First-principles data

1. Sr2SnPbBr8 (space group C2/m): MS1 (remark: doubtful: it includes the strain energy of another functional's geometry) energy of mixing ΔE_mix (reference states: SrSnBr4 and SrPbBr4, both in space group P2/m) 0.079 meV atom⁻¹
2. Ge2Hf2SSe (space group No. 99): DFT-LDA lowest optical-branch frequency at the BZ center (negative for an imaginary mode) 91.52 cm-1
3. beta1-Cu3Al (space group Fm-3m), -0.75% uniaxial strain along [111]: BLYP lowest optical-branch frequency at the BZ center (negative for an imaginary mode) 136.7 cm-1
4. CrNZr2 (space group No. 164): r2SCAN meta-GGA density of electronic states g(E) within roughly 0.4 eV on either side of the Fermi level 0.616 states/eV per atom, G_VRH 81.79 GPa, Young's modulus (Voigt–Reuss–Hill average) 195.6 GPa, elastic constant C11 254.0 GPa, elastic constant C12 71.68 GPa, elastic constant C13 35.87 GPa
5. K2Li2SeTe (space group No. 99): HSE06 hybrid DFT mean atomic volume 27.2 Å3/atom
6. In2NV6 (space group No. 225): DFT (PBEsol) calculated density 7.530 g/cm3, average nearest-neighbour interatomic distance 2.200 Å, cell parameter a 7.854 Å, average distance from the V site to its first coordination shell 2.035 Å
7. AsBa4BiO8 (space group No. 65), on the lattice of Ba4BiSbO8: HSE06 hybrid DFT calculated minimum vertical band gap 2.869 eV
8. PtNi5 (space group Cmmm): r2SCAN meta-GGA density of electronic states g(E) within roughly 0.2 eV on either side of the Fermi level 1.246 states/eV per atom, spin polarization near the Fermi level -74.47 %, largest on-site spin moment 0.854 μ_B
9. Cl6INa (space group No. 148): r2SCAN meta-GGA lowest optical-branch frequency at the BZ center (negative for an imaginary mode) 71.58 cm-1, average high-frequency dielectric constant 3.617, zero-frequency electronic refractive index (directional average) 1.902, refractive index difference n_e − n_o -0.029
10. V2Cr3 (space group I4/mmm), +1% biaxial strain in the (110) plane, other dimensions held: r2SCAN meta-GGA density of electronic states g(E) within roughly 0.2 eV on either side of the Fermi level 0.667 states/eV per atom, E_strain 3.980 meV atom⁻¹, average in-plane stress (σ_xx + σ_yy)/2 (tensile > 0) 5.121 GPa
11. Au3CaLu2 (space group No. 123): PET-MAD-S 1.6 (machine-learned potential) mean atomic volume 22.2 Å3/atom
12. fluorite-type lanthanum dihydride, +3% biaxial strain in the (110) plane: r²SCAN+D4 mean atomic volume 15.6 Å3/atom; vs experiment: unstrained LaH2 (Fm-3m): volume 15.17 Å³/atom (diffraction)
13. BaIr2Pd (space group No. 160): DFT-LDA density of electronic states g(E) within roughly 0.2 eV on either side of the Fermi level 1.090 states/eV per atom, mean Fermi speed 2.322 10⁵ m/s
14. Cd2Cs2Li2SeTe3 (space group No. 5): r²SCAN+D3(BJ)-ATM lowest optical-branch frequency at the BZ center (negative for an imaginary mode) 42.58 cm-1, average high-frequency dielectric constant 5.166, zero-frequency electronic refractive index (directional average) 2.273
15. AsBaISr (space group No. 160): optB88-vdW electron effective mass 0.48 m_0
16. Ruddlesden-Popper barium orthostannate (space group No. 139): r2SCAN meta-GGA ε_s 17.3
17. inverse spinel magnesium orthostannate (space group No. 74): HSE06 hybrid DFT calculated minimum vertical band gap 4.459 eV
18. BaCu2Ga2Sr (space group No. 164): DFT-LDA formation energy from the elements -0.23 eV per atom
19. Ag5Au3V2 (space group No. 38): DFT (PBEsol) (remark: doubtful) Θ_D (elastic) 243.6 K
20. Br2CaPbTe (space group No. 10): r2SCAN meta-GGA (remark: doubtful: it includes the strain energy of another functional's geometry) energy of mixing ΔE_mix (reference states: Pb2TeBr2 and Ca2TeBr2, both in space group R-3m) -4.857 meV atom⁻¹
21. Ag4PdY (space group No. 216): r2SCAN meta-GGA λ_ep 0.667, average distance an electron travels between collisions at 300 K 5.308 nm
22. CuSnBi (space group P63mc): HISS (remark: without LO-TO splitting) top zone-centre optical mode 166 cm-1
23. Ga2InN6Sc2Y (space group No. 8): r2SCAN meta-GGA electron effective mass 0.56 m_0
24. GePb2Sn (space group No. 166): r²SCAN+SOC mean atomic volume 35.2 Å3/atom